Simulation summary

Calculations on V₃TiO₉ (space group C2/m) with HSE06 yield a calculated energy band gap of 1.4 eV. Calculations on the (010) surface plane of Cr₂CdSeS₃ (space group Imm2) with r2SCAN yield a surface formation energy of 1.1 J/m^2. Calculations on CaCu5-type YFe5 (space group P6/mmm) with r²SCAN+DMFT at 600 K with a fixed double counting, paramagnetic yield a PM-state E_gap (DMFT) of 0.0 eV, a largest DMFT instantaneous local moment m_inst along the spin quantisation axis of 2.24 μ_B and a largest long-lived local moment along one axis in paramagnetic DMFT of 1.55 μ_B. With r²SCAN+rVV10, we obtain for the (11-21) surface plane of Cs₃OBr (space group P6₃/mmc) a surface formation energy of 0.2 J/m^2. With r²SCAN+rVV10, we obtain for the (001) surface plane of In₂GeTe (space group I-42d) a surface formation energy of 0.7 J/m^2. Calculations on Ir₈Fe (space group I4/mmm) with r2SCAN yield a largest atom-resolved magnetic moment of 3.07 μ_B, a saturation magnetization of 0.17 T, an abs(P(EF)) of 17 % and an energy of the lowest non-ferromagnetic order relative to the ferromagnetic state of 103.5 meV per magnetic atom. With r2SCAN, we obtain for Fe5Al4 (space group I4/mmm) a K0 of 137 GPa. Calculations on CoZrSc₂ (space group Pnma) with r2SCAN yield a ΔHf of -0.1 eV per atom. With r²SCAN+U, we obtain for alpha-Sr2V2O7 (space group P-1) a D_calc of 4.04 g/cm3 and a signed distance to the hull of all other phases (positive above) of -31 meV atom⁻¹. Calculations on the (110) surface plane of half-Heusler IrZrAs (space group F-43m) with r2SCAN yield a surface formation energy of 1.8 J/m^2. With r2SCAN, we obtain for SrCa5O6 (space group C2/m) a net magnetization of 0.0 μ_B/atom. Measurements on Cr3B4 (Immm) find a volume of 8.20 Å³/atom (diffraction). Calculations on Cr₃B₄ (space group Immm) with PBEsol yield an atomic volume of 8 Å³/atom.